Computed values

crystal & symmetry & method & formation energy [eV per atom] & experimental value \\
\hline
orthorhombic CsPbBr3 & - & DFT (PBEsol) & -1.44 & - \\
Ru3Ga & I4/mmm & MACE-MPA-0 (machine-learned potential) & 0.01 & - \\
ordered GaTe0.5S0.5 & R3m & r2SCAN+D3(BJ) & -0.54 & - \\
NaTaO3 & R-3 & MACE-MPA-0+D3(BJ) (machine-learned potential) & -2.83 & NaTaO3 (orthorhombic perovskite, Pnma): formation enthalpy = -1378 kJ/mol, or -2.856 eV/atom (powder, 298 K, oxide melt solution calorimetry with thermochemical cycle) \\